Calculated properties

We ran PET-MAD-S 1.6 (machine-learned potential) on geikielite (MgTiO3) in R-3 (on the lattice of MgGeO3) and found that its bulk modulus K is 217 GPa. In experiments on MgTiO3 (R-3), the bulk modulus is 161 GPa (single crystal, high-pressure single-crystal X-ray diffraction).

When rock-salt tin selenide is calculated with GGA-PBEsol (remark: doubtful), the bulk modulus K is 57 GPa. As measured, SnSe (Pnma) has a bulk modulus of 31 GPa (isothermal).

When Ge5Si in P-3m1, No. 164 is calculated with PW91, the bulk modulus K is 62 GPa.

When Au in Fm-3m is calculated with GGA-PBE, the bulk modulus K is 140 GPa. Experiment gives Au (Fm-3m) a bulk modulus of 173.2 GPa (298 K, isothermal).

We ran GGA-PBEsol on AsAu3 in Pm-3m, No. 221 (remark: doubtful) and found that its bulk modulus K is 148 GPa.

When BiLi2NbO6 in R3, No. 146 is calculated with MACE-MPA-0 (machine-learned potential), the bulk modulus K is 75 GPa.

When Sn5C3Ge2 in P3m1 is calculated with PET-MAD-S 1.6 (machine-learned potential), the bulk modulus K is 46 GPa.

When Sr3ZrTi2O9 in P-3m1 is calculated with SevenNet-0 (machine-learned potential), the bulk modulus K is 158 GPa.